First-principles data

La2Bi2O7 (Fd-3m) by r2SCAN -> theoretical bandgap 0.00 eV
CoAs (P63/mmc) by r2SCAN -> theoretical bandgap 0.00 eV [measured: CoAs (Pnma): band gap 0 eV (a metal, no gap)]